Benchmark for KHCO2 (Cmcm)

Formation energy. Measurements give -679.7 kJ/mol, or -1.409 eV/atom (formation enthalpy, 298.15 K, critically evaluated thermochemical data). Calculations give -1.482 eV/atom with MACE-MPA-0+D3(BJ) (machine-learned potential), -1.42 eV/atom with r2SCAN+D3(BJ), -1.362 eV/atom with SevenNet-0 (machine-learned potential), -1.342 eV/atom with hybrid DFT (HSE06), -1.447 eV/atom with vdW-DF-cx, -1.39 eV/atom with the RPA on formation and cohesion (on r2SCAN's orbitals), -1.378 eV/atom with DFT (r2SCAN), -1.509 eV/atom with DFT (LDA), -1.324 eV/atom with SevenNet-l3i5 (machine-learned potential) and -1.333 eV/atom with DFT-PBEsol.